Q: What does r2SCAN give for Sc₄AsSe₃(001) [I4/mmm]?
A: The surface energy γ is 0.56 J m⁻².

Task: estimate the Boltzmann equation in r2SCAN result for TiAg₂Te₃ [C2/m].
Answer: relative coherence contribution to the lattice thermal conductivity at 300 K (BTE, r2SCAN) 14.67 %, ratio of largest to smallest principal lattice thermal conductivity at 300 K from the phonon Boltzmann equation at the r²SCAN level 1.51, r2SCAN BTE phonon thermal conductivity κph in the direction of poorest heat conduction at 300 K 0.62 W/m·K, mean phonon Γ/ω at 300 K (r2SCAN BTE) 6.08 % and r2SCAN direction-averaged lattice thermal conductivity κL at 300 K 0.815 W/m·K

Q: What does r2SCAN give for Mo₂Gd₅O₁₂ [C2/m]?
A: The shear modulus is 73 GPa and the Young's modulus E is 191 GPa.

Q: What does HSE06 give for delafossite ScAgO₂?
A: The frequency of the highest optical mode at Γ calculated with the HSE06 hybrid functional, neglecting LO–TO splitting is 643 cm⁻¹, the HSE06 Raman efficiency of the most intense line above 50 cm⁻¹ is 131.3 10⁻⁹ per cm and steradian, the sum of HSE06 scattering efficiencies of all Raman peaks above 50 cm⁻¹ excluding longitudinal optical phonons is 155.5 10⁻⁹ per cm and steradian, the HSE06 area fraction of the strongest peak in the Raman spectrum is 84 % and the HSE06 Raman shift of the most intense line is 386 cm⁻¹.

Q: What does r2SCAN+U give for MgCu₂Li₂Si₄O₁₂ [P1̄]?
A: The largest atomic magnetic moment is 0.73 μB, the μ0M is 0.00 T and the ferromagnetic stabilization energy relative to the lowest competing magnetic order is -3 meV per magnetic atom.

Task: estimate the HSE06 result for CuAuS [Cmme].
Answer: magnetic moment 0.00 μB per atom

Task: estimate the Boltzmann equation in r2SCAN result for CuAu-type InCuS₂.
Answer: relative coherence contribution to the lattice thermal conductivity at 300 K (BTE, r2SCAN) 0.68 %, ratio of largest to smallest principal lattice thermal conductivity at 300 K from the phonon Boltzmann equation at the r²SCAN level 1.17, r2SCAN BTE phonon thermal conductivity κph in the direction of poorest heat conduction at 300 K 8.53 W/m·K, mean phonon Γ/ω at 300 K (r2SCAN BTE) 1.80 % and r2SCAN direction-averaged lattice thermal conductivity κL at 300 K 9.5 W/m·K
Experiment gives InCuS2 (chalcopyrite, I-42d) a thermal conductivity of 0.037 W/(cm K).

Task: estimate the r2SCAN+DMFT at 600 K with a fixed double counting result for Co₁₆Zr₆Ge₇ [Fm3̄m].
Answer: relative change in resistivity for a tenfold reduction in the assumed scattering rate 68 %

Task: estimate the r2SCAN result for Ti2Ta3Mo4 [P-3m1].
Answer: D_calc 11.45 g/cc, decomposition energy ΔEd (compound minus competing phases) 46 meV atom⁻¹, energy of cohesion 6.31 eV atom⁻¹ and DOS at EF 1.04 per eV per atom

Task: estimate the r2SCAN result for ScCuSi [Pnma] (spin-orbit: if heavy).
Answer: α²F-weighted log-average phonon energy from r2SCAN, including any correction for SOC 22.2 meV and r2SCAN λ⟨ω²⟩ with spin-orbit correction where applied 147 meV²

Q: What does r2SCAN give for epsilon-CoSi?
A: The average volume per atom is 10.5 Å³ per atom.

Q: What does r2SCAN give for Sc₅SbSe₅ [Cm]?
A: The E_f is -1.77 eV atom⁻¹.

Task: estimate the DD-r2SCANH with spin-orbit coupling result for LiAlSe2 [Pna21].
Answer: calculated band-gap energy 4.92 eV
In the lab, it shows a band gap of 3.6 eV (powder, optical band gap).

Task: estimate the r2SCAN, harmonic result for NiCo₃Si₈ [Pm3̄m].
Answer: highest phonon frequency calculated with r2SCAN 415 cm⁻¹, r2SCAN frequency of the softest cell-doubling mode (imaginary shown as negative) 115 cm⁻¹, ratio of the frequencies just above and just below the lowest phonon gap in r2SCAN (1 for a gapless spectrum) 1 and volumetric heat capacity at 298 K in the harmonic approximation (r2SCAN) 2.754 MJ/(m³·K)

Task: estimate the HSE06 result for Ga₈O₁₈B₄ [Cm].
Answer: E_f -2.13 eV atom⁻¹

Q: What does Boltzmann equation in the hybrid HSE06 give for GaNaSi₂O₆ clinopyroxene (temperature: 300)?
A: The average κL at 300 K (HSE06, BTE) is 6.12 W/m·K, the smallest eigenvalue of the HSE06 κl tensor at 300 K is 4.93 W/m·K, the ratio of largest to smallest principal lattice thermal conductivity at 300 K from the phonon Boltzmann equation at the HSE06 level is 1.68, the mode-averaged relative phonon linewidth ⟨Γ/ω⟩ (HSE06 + BTE, 300 K) is 1.84 % and the wave-like tunneling fraction of κL at 300 K from the Boltzmann transport equation with HSE06 is 8.64 %.